rock-salt PbTe [Fm-3m]; DFT (LDA); volume per atom: 32.7 Å³ per atom; vs experiment: volume = 33.90 Å³/atom (diffraction)
BrCoI3Zn [P1]; r2SCAN+D3(BJ); volume per atom: 36.4 Å³ per atom
HRbS [R3m]; PET-OMAD-S (machine-learned potential); volume per atom: 25.7 Å³ per atom
Hg4Mg2SSe5 [Cm]; hybrid DFT (HSE06); volume per atom: 27.7 Å³ per atom
9R-BaRuO3 [R-3m], -0.8% uniaxial strain along [0001]; SOGGA11; volume per atom: 14.3 Å³ per atom; vs experiment: unstrained BaRuO3 (R-3m): volume = 13.78 Å³/atom (diffraction)
Al4MoNb7 [I4/mmm]; hybrid DFT (HSE06); volume per atom: 16.8 Å³ per atom
Si3Sn [Imm2], ε_[001] = -1.6%, uniaxial; r2SCAN+rVV10; volume per atom: 23.0 Å³ per atom
Hg2SeTe2Zn [Cm]; PET-OMat-S (machine-learned potential); volume per atom: 32.2 Å³ per atom
InSe [C2/m], -3% uniaxial strain along [001]; r2SCAN+D3(BJ) (remark: doubtful: it relaxed to a cell whose proportions differ from the given one's by over 8%); volume per atom: 26.4 Å³ per atom
Ag2K2S4Ti [C222]; DFT (r2SCAN); volume per atom: 25.3 Å³ per atom
CdMg4Se6Zn [C2/m]; Hartree-Fock; volume per atom: 22.2 Å³ per atom
Sc6AlGaSi4 [C2/m], +1.6% biaxial strain in the (001) plane; r2SCAN+SOC; volume per atom: 19.2 Å³ per atom
Ag2CdGeTe4 [I-42m]; r2SCAN-L; volume per atom: 32.6 Å³ per atom
BaBrSe [Immm], ε_[010] = -4.5%, uniaxial; SevenNet-0 (machine-learned potential); volume per atom: 36.9 Å³ per atom
K2Li2Se4Zr [C2/m]; DFT (LDA); volume per atom: 22.6 Å³ per atom
Li2Na2SSe [P4mm]; DFT-PBEsol; volume per atom: 18.6 Å³ per atom
Si [Ia-3]; TPSS; volume per atom: 18.2 Å³ per atom; vs experiment: volume = 18.26 Å³/atom (diffraction)
LiCa2NTe [P4/mmm]; PET-OMAD-S (machine-learned potential); volume per atom: 19.6 Å³ per atom
Ag2BaGaSn [Imm2]; DFT (r2SCAN); volume per atom: 25.1 Å³ per atom
CdCu2S2SiTe2 [C2], ε_[001] = +1%, uniaxial; AM05+U; volume per atom: 22.9 Å³ per atom
CaCo2Ge2 [I4/mmm]; DFT-PBEsol; volume per atom: 15.6 Å³ per atom
CdHgTe2 [P-4m2]; Stillinger-Weber (force field); volume per atom: 33.8 Å³ per atom
InN5Sc2Y2 [Immm]; PET-OMAD-S (machine-learned potential); volume per atom: 12.7 Å³ per atom
AlCuMg [P-62m]; r2SCAN+SOC; volume per atom: 16.1 Å³ per atom
Hf2O8TiZr [Cmm2]; hybrid DFT (HSE06); volume per atom: 11.9 Å³ per atom
ClI2K3 [P-3m1]; PBEsol+D3; volume per atom: 37.7 Å³ per atom
BaZnO2 [P3121]; DFT-PBEsol; volume per atom: 16.5 Å³ per atom; vs experiment: volume = 17.00 Å³/atom (diffraction)
AlBP2 [P3m1], at 2.5 GPa; LC-ωPBE; volume per atom: 15.2 Å³ per atom
HfZrSe2Te2 [C2/m], -0.8% biaxial strain in the (100) plane; r2SCAN+D3(BJ); volume per atom: 28.2 Å³ per atom
HfV4Zr [F-43m]; DFT (r2SCAN); volume per atom: 16.3 Å³ per atom
HgS2Zn [Pna2_1], under biaxial strain of +2% in the (001) plane; hybrid DFT (HSE06); volume per atom: 23.3 Å³ per atom
PbTa3 [Cmcm]; hybrid DFT (HSE06); volume per atom: 19.1 Å³ per atom